With r2SCAN meta-GGA, we obtain for Ti₄TaW₃C₄ in Cm ((001) in-plane biaxial strain of +3%, no out-of-plane cell relaxation) a density of states within about 0.4 eV of the Fermi level of 0.654 states/eV per atom, an energy relative to the unstrained cell of 33.84 meV/atom and a mean in-plane stress, positive in tension of 13.23 GPa.

Calculations on Pb2SnTiO6 in Fm-3m (at 4.5 GPa) with DFT (PBEsol) yield a hole mass (harmonic mean over directions) of 0.508 m_e.

With PBE+D3, we obtain for CdI2-type silicon disulfide in P3̄m1 a formation energy of -0.65 eV/atom. In experiments on SiS2 (Ibam), the formation enthalpy is -250.6 kJ/mol (298 K).

With DFT (PBEsol), we obtain for Hf₂ZrSnO₈ in Pmm2 (remark: doubtful) a hole mass (harmonic mean over directions) of 1.473 m_e.

Calculations on BaSrHf2O6 in Cmmm (+0.75% uniaxial strain along [100]) with HSE06@PBE yield a calculated smallest direct gap of 5.563 eV.

Calculations on barium diselenide in I4/mmm with DFT (PBEsol) (remark: doubtful) yield a static dielectric constant of 13.5.

With DFT (PBEsol), we obtain for InAl₅N₃P₃ in P3m1 a volume of 15.6 Å³/atom.

Calculations on Ba₄HfO₆ in R3̄c with SevenNet-l3i5 (machine-learned potential) yield a volume of 18.9 Å³/atom.

With DFT (PBEsol), we obtain for ordered W₀.₅Mo₀.₅ in Cmmm (+2.4% equibiaxial strain in (100)) (remark: without LO-TO splitting) a highest zone-center phonon of 223 cm-1.

Calculations on La2Au2GeIn in P3m1 with DFT (PBE) yield a volume of 25.5 Å³/atom.

With DFT (PBE), we obtain for MgAl₂CSi in P3m1 (pressure: 3 GPa) a density of states within about 0.2 eV of the Fermi level of 0.182 states/eV per atom.

With DFT-LDA, we obtain for zincblende gallium nitride in F4̄3m a mean electronic relative permittivity of 5.747, a long-wavelength refractive index (mean over directions) of 2.397 and a birefringence (extraordinary less ordinary index) of 0.000. In experiments on GaN (F-43m), the electronic permittivity is 5.35 (zinc blende, single crystal, 300 K) and the refractive index is 2.5 (zincblende, at 413 nm).

Calculations on ordered Zr₀.₂₅Ti₀.₇₅O₂ in P2 (pressure: 15 GPa) with DFT (PBEsol) yield a calculated band gap of 2.49 eV.

With DFT-LDA, we obtain for a freestanding sheet of HfZrMoSe₆ a work function of 5.54 eV.

Calculations on ordered PbS₀.₅Se₀.₅ in P3m1 with DFT (PBEsol) (remark: without LO-TO splitting) yield a highest zone-center phonon of 158 cm-1.

Calculations on Ta2Nb3N5 in P-6m2 (-2.25% biaxial strain in the (0001) plane) with DFT (PBE) yield a strain normal to the (0001) plane of 0.841 %.

Calculations on AsSbSeTe₂ in P2₁/m with PBE+D3(BJ) yield a mean distance from the As site to its 6 nearest neighbours of 2.833 Å.

With r2SCAN meta-GGA, we obtain for Ni2B in I4/mcm (on the lattice of Fe2B) a density of states within about 0.2 eV of the Fermi level of 0.588 states/eV per atom.

Calculations on Ga₅P₂As₂Sb in Cm (+1% equibiaxial strain in (001)) with PET-OMAD-S+D3(BJ) (machine-learned potential) yield an energy relative to the unstrained cell of 1.666 meV/atom and a mean in-plane stress, positive in tension of 1.192 GPa.

With GW (G0W0@LDA), we obtain for cubic barium zirconate a calculated band gap of 4.84 eV. In experiments on it, the band gap is 5.0 eV (perovskite, powder, optical spectroscopy).

Calculations on Al2PBi in P3m1 with DFT (PBEsol) yield a bulk modulus of 56 GPa.

With DFT (PBE), we obtain for CuGe3Te4 in Cmmm (+0.8% uniaxial strain along [001]) a density of states within about 0.2 eV of the Fermi level of 0.432 states/eV per atom, an energy relative to the unstrained cell of 0.295 meV/atom and a uniaxial stress, positive in tension of 0.554 GPa.

Calculations on NaFeHf2O6 in I-42m with PET-OMat-S (machine-learned potential) (remark: not the ground state; without LO-TO splitting) yield a highest zone-center phonon of 843 cm-1.

Calculations on TaTiSi₂ in R3̄m (-2% equibiaxial strain in (0001)) with DFT (PBEsol) yield a lattice constant a of 3.500 Å, a lattice constant c of 18.25 Å, a density of 7.334 g/cm³, a mean distance to the nearest neighbour of 2.518 Å, a shortest distance from Ti to its first shell of neighbours of 2.507 Å and a longest distance from Ti to its first shell of neighbours of 2.507 Å.